Computed values

At the rigid-ion Morse (force field) level, CaIrO3-type MgGeO₃ shows a volume of 9.4 Å³/atom. Experimentally, MgGeO3 (C2/c) has a volume of 10.88 Å³/atom (293 K, diffraction).